Calculated properties

Task: estimate the HSE06+D3(BJ) result for W₂S₃Se (R3m) ((0001) plane strained biaxially by -2.4%).
Answer: calculated E_g 1.4 eV

Q: What does r2SCAN+rVV10 give for C₁₄H₁₄N₄O₆ (P1̄) (at p = 6 GPa)?
A: The calculated E_g is 2.2 eV.

Task: estimate the optB88-vdW result for Hf₄Pd₇Ge₆ (Im3̄m) (at p = 2.5 GPa).
Answer: calculated E_g 0.0 eV

Task: estimate the DD-PBE0 result for SrCaNI (R3m).
Answer: calculated E_g 3.3 eV

Task: estimate the DFT-HSE06 result for Li₂HgSiSe₃Te (P1) (P1 configuration, 50% heteroatomic pairs).
Answer: calculated E_g 1.7 eV

Task: estimate the DFT-PBEsol result for β-lutetium pyrosilicate.
Answer: calculated E_g 4.6 eV
In the lab, Lu2Si2O7 (C2/m) shows an optical gap of 7.15 eV (10 K, exciton peak in synchrotron VUV luminescence excitation).

Q: What does HSE06+D3 give for As₂SO₂ (C2) (+4.5% biaxial (001) strain at constant perpendicular cell length)?
A: The calculated E_g is 3.6 eV.

Q: What does BEEF-vdW give for AlB2N2P (P3m1)?
A: The calculated E_g is 0.6 eV.